According to r2SCAN+rVV10, Rb2SbP (P2_12_12_1) has a volume per atom of 36 A^3/atom.
At the PBEsol level, GaZn3 (P6_3/mmc) shows a volume per atom of 15 A^3/atom.
Measurements on MnKSb (P4/nmm) find a volume of 29.00 Å³/atom (diffraction). According to r2SCAN, MnKSb (P4/nmm) has a volume per atom of 30 A^3/atom.
At the r2SCAN level, AuLaOF2 (Pnma) shows a volume per atom of 20 A^3/atom.